r2SCANh gives rhombohedral ordered Sn0.75Ge0.25S in R3 a net magnetization of 0.00 Bohr magnetons per atom.

r2SCAN+DMFT at 600 K with no U on the anions gives perovskite lutetium nickelate in Pnma (double counting: following, bands: r2scan, kelvin: 600, wavelength: 5000) a PM-phase bandgap E_g in the DMFT calculation of optical spectra of 0.0 eV, a 5000 nm optical reflectivity within DMFT of 81 %, an optical absorption coefficient α at λ = 5000 nm (DMFT) of 19.6 per μm, a ∫σ_DMFT(ω)dω/∫σ_band(ω)dω for ħω below 0.5 eV of 63 %, a flat-surface solar absorptivity calculated by DMFT of 70 % and a visible light transmittance of a 10 nm metal film (DMFT) of 58 %.

r2SCAN+rVV10 gives the (100) surface of rock-salt LaP in Fm-3m a specific surface energy of 0.81 J/m^2.

DFT-r2SCAN predicts that Si20C3 in Pm-3n has a V/N of 19.1 A^3/atom.

DFT-HSE06 predicts that tetragonal CdBe3Te4 in I-42m has a ΔE_f of -0.48 eV atom⁻¹.

perturbation theory (r2SCAN) predicts that cubic NaMg3NbAs4 in P-43m (temperature: 600, bands: hse06, carriers: holes, doping: 19) has an electronic dielectric constant supplied to AMSET of 5.6.

DFT-HSE06 predicts that Heusler Fe2VAl (temperature: 300) has a c-axis κ_l at room temperature obtained by solving the BTE at the HSE06 level of 104.75 W/mK. In experiments on Fe2VAl (Fm-3m), the thermal conductivity is 22.8 W/(m K) (polycrystal, 300 K, less the electrons' part, measured total less the Wiedemann-Franz part).

DFT-r2SCAN predicts that the cubic Rh3Ga7(111) surface in Im-3m has a specific surface energy of 0.95 J/m^2.

r2SCAN+rVV10 predicts that monoclinic ordered Sn0.5Ge0.5Te in Cm has a ρ_calc of 6.28 g/cm³ and an E_coh per atom of 3.29 eV atom⁻¹.

r2SCAN+rVV10 predicts that monoclinic PbTi2O6 in C2/m has an incompressibility of 163 GPa.

DFT-r2SCAN predicts that the orthorhombic CuZn2GaS4(011) surface in P2221 has a specific surface energy of 0.55 J/m^2.

DFT-r2SCAN gives cubic TiV2O7 in Pa-3 a ρ_calc of 2.76 g/cm³, a decomposition energy (negative if stable) of -20 meV atom⁻¹ and an E_coh per atom of 6.14 eV atom⁻¹.